DFT results

NaCl-type BaO
functional: PBE0
remark: of the electrons alone, at long wavelengths
refractive index n: 1.91
optical birefringence: 0.000
experiment: refractive index 1.9841 (cubic, single crystal, at 589 nm, 298 K)

Cd2SnO4 (space group Pbam)
functional: r²SCAN0
computed E_g (direct): 3.32 eV

tetragonal CsAuCl3 perovskite (space group I4/mmm)
functional: r²SCAN0
computed energy band gap: 2.46 eV

Ga2Sn2S5 (space group Pna21)
functional: r²SCAN+D3
formation enthalpy: -0.70 eV/atom

monoclinic Cu2GeS3 (space group Cc)
functional: MS2
C33: 136 GPa
C44: 28.7 GPa
C66: 38.9 GPa

galena (PbS) (space group Fm-3m)
functional: PBE0
remark: of the electrons alone, at long wavelengths
refractive index n: 3.54
optical birefringence: 0.000
experiment: refractive index 3.91

Heusler Cu2NiSn
functional: MACE-MPA-0 (a learned potential that was trained on PBE), at its own relaxed structure and not DFT's
formation enthalpy: 0.04 eV/atom
experiment: Cu2NiSn (alloy, Fm-3m): formation enthalpy -56.39 kJ/mol (298 K, tin solution drop calorimetry)

ZnS2 (space group Pa-3)
functional: r²SCAN+D4
cell parameter a: 5.922 angstrom
experiment: a = 5.954 Å (pyrite, synthesized under high pressure)